Computed values

trigonal Ti5NbAl2C4 in P3m1 by MS-B86bl -> formation energy from the elements -0.80 eV per atom
KTaN2 in I-42d by DFT-PBEsol -> formation energy from the elements -0.98 eV per atom
orthorhombic Zr2VC3 in Immm by DFT (LDA) (remark: doubtful: it includes the strain energy of another functional's geometry) -> formation energy from the elements -0.65 eV per atom
ErPtP in F-43m by DFT-PBEsol -> formation energy from the elements -0.96 eV per atom
titanite-type CaSi2O5 by MS1 -> formation energy from the elements -2.96 eV per atom [experiment: CaSi2O5 (P-1): formation enthalpy = -2483 kJ/mol (by high-temperature oxide melt calorimetry)]
cubic MgLaZnIn in F-43m by DFT-PBEsol -> formation energy from the elements -0.34 eV per atom
Ru5Si in Cmmm by PET-OMat-S (machine-learned potential) -> formation energy from the elements -0.01 eV per atom
tetragonal TiTa2Ru in I4/mmm by r2SCAN+SOC -> formation energy from the elements -0.37 eV per atom